CaTaIr (P4/nmm), 193Ir Mössbauer resonance / r2SCAN / chemical isomer shift of Ir relative to iridium metal: 2.77 mm/s
HfPd₅ (Cmmm) / r2SCAN / ε_2 at 3 eV excluding the intraband (Drude) term: 17 / ε_2 at 5 eV excluding the intraband (Drude) term: 8.6
Ca₂ZnGa₆ (C2/m) / r2SCAN / CIELAB lightness L*: 86 / a*: 1 / color parameter b*: 1 / chroma (C*_ab): 1
Co5(HPO4)2(PO4)2·4H2O (C2/c) / HSE06 / calculated energy band gap: 4.82 eV
Cs2RbSnSb2 (Ibam) / r2SCAN+rVV10 / ΔE_f: -0.50 eV per atom
Sr₃LaRhO₆ (R-3c) / r2SCAN / single-crystal elastic constant C11: 164 GPa / single-crystal elastic constant C12: 73.2 GPa / single-crystal elastic constant C13: 73.3 GPa / single-crystal elastic constant C33: 249 GPa / single-crystal elastic constant C44: 64.2 GPa / single-crystal elastic constant C14: 10.1 GPa
Ba₄Au₂N (P2₁/m) / r2SCAN / ΔE_f: -0.64 eV per atom
Sr₄Ti₃TaO₁₂ (Im-3m) / r2SCAN+U / 3d orbital population per Ti atom (occupied states): 2.0 / centre of gravity of the occupied Ti 3d states with respect to the Fermi energy: -5.72 eV / 5d orbital population per Ta atom (occupied states): 2.5 / centre of gravity of the occupied Ta 5d states with respect to the Fermi energy: -7.18 eV / 2p orbital population per O atom (occupied states): 5.1 / centre of gravity of the occupied O 2p states with respect to the Fermi energy: -5.39 eV
C11H11N5O4 (P-1) / r2SCAN+rVV10 shifted to the HSE06 gap / long-wavelength limit of the optical refractive index n_∞: 1.83 / ε_inf: 3.36 / n(589 nm): 1.91 / long-wavelength Δn: 0.530 / optical anisotropy Δn (589 nm): 0.644 / Abbe number: 13
Cr2AlC MAX phase (P63/mmc) / r2SCAN / volume dependence of the magnetic moment, ∂ln m/∂ln V: 2.01 / bulk modulus: 164 GPa; vs experiment: bulk modulus 166 GPa (compression in a diamond-anvil cell)
Ti6VAl5 (P2/m) / r2SCAN / single-crystal elastic constant C46: 37.5 GPa
EuPt₂Si₂ (I4/mmm) / r2SCAN / CIELAB lightness L*: 77 / a*: 5 / color parameter b*: 19 / chroma (C*_ab): 20
RbLiY₂O₄ (Cmcm) / r2SCAN / electron effective mass along the a axis: 0.45 m_e / m_e* along b: 0.99 m_e / effective electron mass in the c direction: 1.6 m_e
YMg₂Ga₉ (P4/mmm) / r2SCAN / DOS at the Fermi level: 0.37 per eV per atom
Sr2VCl6 (P21/c) / r2SCAN+U+rVV10 / ΔE_f: -2.44 eV per atom
Nd4Cu(TeO3)5Cl3 (C2) / r2SCAN (remark: 4f levels left out) / energy above the convex hull: 0.0 meV/atom / ρ: 5.65 g/cm3 / E_form (SOC): -2.106 eV per atom
V2WI12 (C2/m) / r2SCAN+U+rVV10 / volume per atom: 35.5 A^3/atom
BaNdZn₃GaO₇ (P6₃mc) / r2SCAN shifted to the HSE06 gap / refractive index for 589 nm light polarised normal to the c axis: 1.91 / n_c(589 nm): 1.92
Ba₃ZnU₂O₉ (P-3m1) / HSE06 / largest unsigned sphere-projected magnetic moment among uranium sites: 0.86 μ_B
SrB2O4 (Cccm) / r2SCAN / B quadrupolar coupling constant C_Q (absolute value): 0.215 MHz / position of the highest-frequency peak in the boron NQR spectrum: 0.112 MHz
Pd₂AuIn₂ (P4/mbm) / r2SCAN / ε_2 at 3 eV excluding the intraband (Drude) term: 9.4 / ε_2 at 5 eV excluding the intraband (Drude) term: 6.4
Mn3PtS8 (R-3m) / r2SCAN+rVV10 / energy above the convex hull: 23 meV/atom / crystal binding energy relative to isolated atoms: 4.11 eV per atom / ρ: 4.51 g/cm3 / E_form (SOC): -0.689 eV per atom
La₄SnSbSe₂ (P2/m) / r2SCAN+rVV10 / G: 34.4 GPa / Young's modulus E: 86.9 GPa / negative ratio of transverse to axial strain: 0.26 / ρ: 6.24 g/cm3 / bulk modulus: 61.0 GPa / A_U: 1.6
Ca2GeS3 (Immm) / HSE06 / calculated energy band gap: 2.18 eV
Na₂CaVO(PO₄)₂ (Pnma) / r2SCAN+U / density of states effective mass for electrons: 14 m_e / conduction band effective density of states N_c at 300 K: 1.3e+21 cm⁻³ / separation between the lowest conduction band and the next one of the same spin: 0.00 eV / separation between E_c↑ and E_c↓: 0.77 eV / hole mass: 23 m_e / hole density-of-states effective mass: 11 m_e
Li₂ZnGe (P6₃/mmc) / r2SCAN / G: 42.0 GPa / Young's modulus E: 97.1 GPa / negative ratio of transverse to axial strain: 0.15 / ρ: 3.90 g/cm3 / bulk modulus: 43.6 GPa / A_U: 0.82; vs experiment: Li2ZnGe (low-temperature β, Li2ZnSi type, P-3m1): density 3.77 g/cm³ (X-ray density, X-ray diffraction)
Ba₂ZrH₈ (Pnma) / r2SCAN / CBM effective mass: 2.50 m_e
La3AlGe3 (Imm2) / r2SCAN / unscreened plasma frequency: 2.72 eV / rms electron group velocity at E_F: 4.02 ×10⁵ m/s / ρ·λ: 28.5 ×10⁻¹⁶ Ω m² / minimum plasma frequency: 1.89 eV / largest principal plasma frequency: 3.56 eV / ρλ along the most favorable axis: 17.9 ×10⁻¹⁶ Ω m²
ScIrCuSi₂ (I-4m2) / r2SCAN / B_0: 160 GPa
CsRb₂PdF₅ (P4/mbm) / r2SCAN shifted to the HSE06 gap / absorption threshold for vertical transitions at α = 1 μm⁻¹: 4.77 eV / calculated absorption onset relative to the band gap: 0.07 eV / absorption threshold for vertical transitions at α = 10 μm⁻¹: 7.36 eV / direct optical absorption coefficient α at λ = 589 nm: 0.00 per μm / ideal solar cell efficiency for a 0.5 μm thick absorber with direct absorption only: 0.0 %
NaTl₂InCl₄ (P2/m) / r2SCAN+rVV10 / VB1–VB2 splitting: 2.59 eV
YIr₂ (P6₃/mmc) / r2SCAN / DOS at the Fermi level: 0.23 per eV per atom